BiSbTe3, 2D form | PBE | ionisation energy 5.2 eV
columbite-type tin dioxide, (100) facet, 7.2-Å-thick slab | PBE+rVV10L | ionisation energy 7.9 eV; vs measured: SnO2 (rutile, P42/mnm): ionisation energy 8.5 eV